monoclinic ordered HfSe1.25S0.75 [Pm], Pm ordering, 46% unlike pairs
functional: RS-DDH
calculated band-gap energy: 1.15 eV

La9Ir2Sn3 [P-3m1]
functional: mBEEF
calculated band-gap energy: 0.00 eV

CrB-type ScSi
functional: vdW-DF
calculated band-gap energy: 0.00 eV
measured: band gap = 0 eV (metallic, no gap)

tetragonal WCo4 [I4/m]
functional: PBEsol+DMFT
calculated band-gap energy: 0.00 eV

monoclinic Hf2VTe6 [C2/m]
functional: rev-vdW-DF2
calculated band-gap energy: 0.00 eV

orthorhombic CsAlTe2 [Ama2]
functional: r²SCANh
calculated band-gap energy: 2.97 eV

trigonal SiBi4Se7 [P-3m1]
functional: LDA (VWN)
calculated band-gap energy: 0.30 eV

La3Cu4Ge4 [I-43m]
functional: HSE06
calculated band-gap energy: 0.00 eV

Ba3As2Bi [P-62m]
functional: HSE06
calculated band-gap energy: 0.61 eV

A15 Mo3Ge [Pm-3n], at 6 GPa
functional: LDA
calculated band-gap energy: 0.00 eV
measured: Mo3Ge (Pm-3n) at ambient pressure: band gap = 0 eV (a metal, no gap)

cubic ZnTiF6 [Fm-3m], at 4 GPa
functional: evGW0@r²SCAN
remark: doubtful: the step to a band edge, which was taken from another method's bands, may not hold here
calculated band-gap energy: 10.12 eV

rhombohedral Nb3W2Mo2 [R-3m]
functional: PBEsol
calculated band-gap energy: 0.00 eV

orthorhombic Ba2La2S5 [Ima2]
functional: HSE06
calculated band-gap energy: 3.07 eV

monoclinic PdAuAg2In6 [P2], at the lattice parameters of PdAuAg2Sn6
functional: PBEsol
calculated band-gap energy: 0.00 eV

trigonal Hf2Pt2S3Se5 [P3m1]
functional: r²SCAN+D3(BJ)
calculated band-gap energy: 0.46 eV

trigonal BaSnV2O8 [P-3m1]
functional: TASK
calculated band-gap energy: 4.08 eV